We ran LAK on HfSb2 (space group I4/mmm) and found that its cell volume per atom is 23.5 Å³/atom. When HfSb2 (Pnnm) is measured, the volume is 24.00 Å³/atom (diffraction).

We ran PET-OMat-S (machine-learned potential) on AlZnY4 (space group P4/mmm) (remark: without LO-TO splitting) and found that its highest optical phonon frequency at Γ is 224 cm⁻¹.

When Ba2SrNBi (space group P4/mmm) is calculated with HISS+SOC, the cell volume per atom is 32.0 Å³/atom.

We ran PET-MAD-S 1.6 (machine-learned potential) on Al4CuRh (space group P4/mcc) and found that its frequency of the lowest Γ-point optical mode (negative values denote imaginary frequencies) is -70.52 cm⁻¹.

When SrMgAg5 (space group I-4m2) is calculated with AM05, the DOS within ~0.2 eV of EF is 0.392 states/eV per atom.

When Ni8B3C (space group P422) is calculated with DFT (r2SCAN), the stiffness matrix element C33 is 367.5 GPa, the stiffness matrix element C44 is 60.75 GPa, the Voigt-Reuss-Hill Poisson ratio ν_VRH is 0.352, the longitudinal sound velocity vl (polycrystalline) is 6.869 km/s, the polycrystalline transverse sound velocity is 3.278 km/s and the elastic Debye temperature θD is 537.9 K.

When NbP (space group Cmcm) is calculated with PBEsol+DMFT, the maximum long-time d-shell magnetic moment in the paramagnetic phase is 0.089 μB, the maximum instantaneous local moment of a d shell is 1.715 μB and the mass enhancement factor is 1.082.

When Al2Ag3La (space group Cmmm) is calculated with DFT (PBEsol), the DOS within ~0.2 eV of EF is 0.442 states/eV per atom, the direction-averaged Drude plasma frequency is 5.042 eV and the ⟨ρλ⟩ (orientational average) is 13.36 10⁻¹⁶ Ω m².

We ran DFT (r2SCAN) on CdMg3S3Se (space group R3m) and found that its formation energy is -1.40 eV atom⁻¹.

When FrLuTe2 (space group P63/mmc) is calculated with hybrid DFT (HSE06), the calculated min. direct gap is 2.378 eV and the directionally averaged hole effective mass (harmonic mean) is 0.401 m₀.

When AgLu2P2O (space group C2/m) is calculated with r2SCAN+D3(BJ)-ATM (remark: doubtful: the gap is so narrow that the bands may be crossed or inverted), the calculated min. direct gap is 0.108 eV.

We ran DFT (PBEsol) on Au2Te2S (space group C2/m) and found that its compression modulus is 23 GPa.

When TiAsPS6 (space group R3) is calculated with SCAN0 (remark: doubtful: it includes the strain energy of another functional's geometry), the energy of mixing ΔE_mix (reference states: TiP2S6 and TiAs2S6, both in space group R3) is 5.446 meV per atom.

When MnPtCoNi5 (space group P4/mmm) is calculated with DFT (PBEsol) (remark: without LO-TO splitting), the highest optical phonon frequency at Γ is 276 cm⁻¹.

We ran DFT (r2SCAN) on K2GeCl6 (space group I4/m) and found that its unit-cell parameter a is 6.886 Å, its c-axis length is 9.906 Å, its density is 2.570 g/cm3, its mean nearest-neighbour (NN) spacing is 2.534 Å, its shortest bond length from Cl to its first coordination sphere is 2.305 Å and its longest Cl bond length in the first coordination shell is 2.312 Å.

When TiHf3O8 (space group Immm) is calculated with PET-OMat-S+D3(BJ) (machine-learned potential), the cell volume per atom is 12.0 Å³/atom.

When InScY2N4 (space group Pmmm) is calculated with DFT (PBEsol) (remark: doubtful: two programs disagree under PBEsol), the εs is 177.4.

When Be7PbS5Se3 (space group P3m1) is calculated with hybrid DFT (HSE06), the formation energy is -0.92 eV atom⁻¹.

When cubic TiS2 (-2.25% (110) biaxial strain, out-of-plane dimension fixed) is calculated with PET-MAD-S 1.6+D3(BJ) (machine-learned potential), the frequency of the lowest Γ-point optical mode (negative values denote imaginary frequencies) is 115.3 cm⁻¹.

We ran hybrid DFT (HSE06) on GaInP2 (space group P3m1) and found that its calculated bandgap energy is 1.46 eV. When GaInP2 (phase not stated) is measured, the band gap is 1.8 eV.

When YClI2 (space group C2/m) is calculated with HSE06+BSE, the binding energy E_bind of the lowest momentum-direct exciton is 1.070 eV, the spectral position of the lowest-energy bright exciton is 3.246 eV and the RI at 589 nm (incl. excitons) is 2.106.

We ran hybrid DFT (HSE06) on ZrNb2Al2 (space group P4/mbm) (remark: without LO-TO splitting) and found that its highest optical phonon frequency at Γ is 454 cm⁻¹.

When rocksalt ZrN (space group Fm-3m) (biaxially strained by -2.4% in the (111) plane) is calculated with DFT (PBEsol), the cell volume per atom is 11.5 Å³/atom. In experiments on unstrained ZrN (Fm-3m), the volume is 11.99 Å³/atom (diffraction).

We ran hybrid DFT (HSE06) on Zr2HfO6 (space group Cm) and found that its calculated min. direct gap is 5.676 eV.